First-principles data

[DFT (PBEsol)] 2H-CuAlO2 (P63/mmc): atomic volume = 9.9 Å³ per atom; vs measured: volume 9.99 Å³/atom (diffraction)